First-principles data

When hexagonal ZrW2C (P6_3/mmc) is calculated with HSE12s+SOC, the cell volume per atom is 14.8 Å³/atom. We ran r2SCAN meta-GGA on Li3Nb2VCo3Al3 (Imm2) and found that its cell volume per atom is 12.6 Å³/atom. We ran GGA-PBEsol on tetragonal CuHf2As3 (P-4m2) and found that its cell volume per atom is 17.5 Å³/atom. We ran GGA-PBEsol on CsKS (P42/mmc) and found that its cell volume per atom is 38.3 Å³/atom. As measured, Au3Cu (Pm-3m) has a volume of 17.07 Å³/atom (diffraction). We ran HSE06 hybrid DFT on hexagonal Au3Cu (P6_3/mmc) and found that its cell volume per atom is 16.3 Å³/atom. We ran MACE-MPA-0 (machine-learned potential) on ScNaSe2 (R3m) and found that its cell volume per atom is 26.0 Å³/atom. We ran rVV10 on N (P-1) (at 2 GPa) (remark: doubtful: the cell isn't fully relaxed) and found that its cell volume per atom is 15.5 Å³/atom. We ran GGA-PBEsol on monoclinic Y2Sc2Se3S (Pm) and found that its cell volume per atom is 20.8 Å³/atom.